Computed values

With DFT-r2SCAN, we obtain for wolframite-type WZnO4 a high-frequency relative permittivity of 4.91, a lowest optical phonon frequency at Γ of 87 cm^-1 and an ω_max(Γ) with LO–TO splitting of 901 cm^-1.
Calculations on La2Rh3Zn [R-3m] with DFT-PBEsol yield an Allen–Dynes logarithmic average frequency of 10.6 meV, a clean-limit London penetration depth of 63 nm, a coherence length ξ of the defect-free superconductor of 309 nm, a superconducting gap variation over the Fermi surface of 50 % and a λ × mean-squared phonon energy of 88 meV².
Calculations on KH4Cl5 [I-42m, no. 121] with DFT-HSE06 yield a calculated bandgap energy of 6.97 eV.
Calculations on Ge2SiO7B [P2, no. 3] with r2SCAN+rVV10 yield a volume per atom of 15.0 Å³/atom.
With DFT-r2SCAN, we obtain for ZnLaSi [P-6m2, no. 187] a volume per atom of 22.6 Å³/atom.
Calculations on L12 Pd3Fe with DFT-r2SCAN yield a volume per atom of 14.4 Å³/atom.
With DFT-r2SCAN, we obtain for NiCr2Se3S [Cm] a magnetic moment per atom of 0.00 Bohr magnetons per atom.
Calculations on BiNaRb2F6 [Fm-3m, no. 225] with DFT-r2SCAN yield a largest principal effective mass of holes of 6.45 m₀, an energy separation to the next band at the valence band maximum of 2.16 eV, a closest approach in energy of the next band to the lowest conduction band in the vicinity of the CBM of 0.29 eV, a minimum VB1–VB2 splitting over states near the VBM of 1.92 eV, a heavier-carrier mean m* of 6.45 m₀ and an average effective mass m* of the heavier charge carrier relative to that of the lighter one of 3.65.
With DFT-r2SCAN, we obtain for VZnRbO4 [P2_1/c, no. 14] a ΔHf of -2.31 eV atom⁻¹.
Calculations on Ti2AgNdO6 [R32, no. 155] with DFT-r2SCAN yield a ΔHf of -2.95 eV atom⁻¹.
Experiment gives In2CdSe4 (P-42m) a smallest direct gap of 1.72 eV (photocurrent spectral response in a photoelectrochemical cell) and a density of 5.54 g/cm³ (tetragonal pseudocubic). With HSE06+D3, we obtain for pseudocubic In2CdSe4 a calculated smallest direct gap of 1.90 eV, a ρ of 5.65 g/cm³ and an energy relative to the most stable decomposition products of -26 meV per atom.
With DFT-r2SCAN, we obtain for Ba2SiAs4 [I-42d, no. 122] a ρ of 4.92 g/cm³, an energy relative to the most stable decomposition products of -24 meV per atom and a cohesive energy of the solid of 3.80 eV atom⁻¹.